Nb5Pd4P4 (I4/m): calculated and measured properties

Volume. Calculations give 15.21 Å³/atom with DFT-PBE, 15.02 Å³/atom with DFT-r2SCAN, 14.89 Å³/atom with r²SCAN+rVV10 and 14.69 Å³/atom with DFT-PBEsol. Experiment gives 14.86 Å³/atom (295 K, diffraction).